Task: estimate the AM05 result for 3C-SiC (space group F-43m, no. 216).
Answer: transverse optical phonon frequency at the Γ point 788 cm-1
As measured, it has a zone-centre TO phonon of 793 cm⁻¹ (3C (zincblende), inelastic X-ray scattering).

Task: estimate the r2SCAN+rVV10 with independent particles and G0W0's gap, where absorption reaches 1 per μm result for weissbergite (TlSbS2) (space group P-1) (on the r2SCAN+rVV10 structure).
Answer: calculated optical bandgap 2.35 eV
As measured, TlSbS2 (P-1) has a band gap of 1.42 eV (thermal gap, conductivity vs temperature).

Q: What does revTPSS give for LaCoGe3 (space group I4mm, no. 107)?
A: The V/N is 18.1 Å³/atom.
Experiment gives LaCoGe3 (I4mm) a volume of 18.67 Å³/atom (diffraction).

Q: What does SCAN give for spinel ZnCr2S4?
A: The V/N is 17.8 Å³/atom.
Experiment gives it a volume of 17.72 Å³/atom (diffraction).

Q: What does optB86b-vdW give for xenotime-type LuPO4?
A: The calculated bandgap energy is 5.99 eV.
In experiments on LuPO4 (I41/amd), the band gap is 8.3 eV.

Task: estimate the PBE result for AgAsSe2 (space group R-3m, no. 166).
Answer: lattice parameter a 3.921 angstrom and c lattice constant 19.667 angstrom
When it is measured, a = 3.915, c = 20.376 Å (diffraction).

Q: What does r2SCAN+D4 give for inverse spinel CoGa2O4 (space group Imma, no. 74)?
A: The spin moment of cobalt is 2.53 Bohr magnetons.

Q: What does HSE06 give for TmAu2 (space group I4/mmm, no. 139)?
A: The lattice parameter a is 3.672 angstrom and the c lattice constant is 8.944 angstrom.
When it is measured, a = 3.644, c = 8.896 Å (diffraction).

Q: What does BEEF-vdW give for OsO4 (space group C2/c, no. 15)?
A: The V/N is 18.7 Å³/atom.
In the lab, OsO4 (C2) shows a volume of 16.43 Å³/atom (diffraction).

Q: What does HSEsol give for rock-salt RbF?
A: The V/N is 21.8 Å³/atom.
As measured, it has a volume of 22.43 Å³/atom (diffraction).

Q: What does rVV10 give for AlB2-type CrB2 (space group P6/mmm, no. 191)?
A: The lattice parameter a is 2.955 angstrom and the c lattice constant is 3.066 angstrom.
Measurements on it find a = 2.973, c = 3.071 Å.

Q: What does PBEsol-1/2 give for B6P (space group R-3m, no. 166) (r2SCAN-optimized structure)?
A: The calculated bandgap energy is 3.42 eV.
When it is measured, the band gap is 3.35 eV.

Q: What does HSE06+D3 give for AgVO2(IO3)2 (space group Pccn)?
A: The V/N is 13.6 Å³/atom.

Q: What does RPBE give for ReCl3 (space group R-3m, no. 166) (remark: it relaxed far from the starting structure)?
A: The lattice parameter a is 10.544 angstrom and the c lattice constant is 26.657 angstrom.
Experiment gives it a = 10.33, c = 20.36 Å (diffraction).

Q: What does r2SCAN give for perovskite KMgF3 (space group Pm-3m) (remark: of the electrons alone, at long wavelengths)?
A: The refraction index is 1.42 and the optical birefringence is 0.000.
When it is measured, the refractive index is 1.404 (at 632.8 nm).

Q: What does rev-vdW-DF2 give for euclase (BeAlSiO4(OH))?
A: The second-order elastic constant C33 is 304 GPa, the second-order elastic constant C44 is 102 GPa and the second-order elastic constant C66 is 76.5 GPa.

Task: estimate the vdW-DF-cx result for baddeleyite (ZrO2).
Answer: bulk modulus K 160 GPa
Experiment gives ZrO2 (P21/c) a bulk modulus of 187 GPa (single crystal, average of single-crystal elastic constants from Brillouin scattering).

Q: What does vdW-DF-cx give for CaTi2O4-type MgCr2O4?
A: The second-order elastic constant C33 is 374 GPa, the second-order elastic constant C44 is 120 GPa and the second-order elastic constant C66 is 127 GPa.

Q: What does LAK give for chalcopyrite ZnSnAs2 (space group I-42d, no. 122)?
A: The V/N is 26.7 Å³/atom.
Experimentally, it has a volume of 25.04 Å³/atom (diffraction).

Task: estimate the revPBE+D3 result for cubic BN.
Answer: ΔH_f -1.24 eV per atom
Experiment gives it a formation enthalpy of -1.383 eV/atom (cubic (c-BN), 298 K, fluorine combustion calorimetry).

Q: What does PBEsol give for NaCl-type NdN?
A: The lattice parameter a is 5.110 angstrom.
As measured, it has a = 5.132 Å (B1).

Q: What does r2SCAN+D3 give for LaPO4 (space group P21/c)?
A: The bulk modulus K is 120 GPa.
Experiment gives LaPO4 (P21/c) a bulk modulus of 125 GPa (single crystal, high-pressure single-crystal X-ray diffraction).

Task: estimate the BEEF-vdW result for CsLiSO4 (space group Pnma, no. 62).
Answer: lattice parameter a 8.986 angstrom, b lattice parameter 5.555 angstrom and c lattice constant 9.728 angstrom
Measurements on it find a = 8.82, b = 5.456, c = 9.456 Å (diffraction, on the paper's own axes).

Q: What does PBE0 give for orthorhombic perovskite NdScO3 (r2SCAN-optimized structure) (remark: 4f levels left out)?
A: The calculated minimum vertical gap between the valence and conduction bands is 6.91 eV.
In experiments on NdScO3 (Pnma), the band gap is 5.52 eV (film, ellipsometry).